Computed values

trigonal InGa₃N₄ (#156), Fe_Ga center (site 3 of 3), site fraction 1/12 by DFT (LDA) → net spin moment of the cell 5 μB, largest spin moment on one atom 3.886 μB
r-boron nitride (#160) by DFT-HSE06 → calculated widest gap near the Fermi level 5.427 eV, calculated gap between filled and empty levels 5.427 eV [experiment: optical gap 5.95 eV (3-layer polytype, 8 K, micro-photoluminescence)]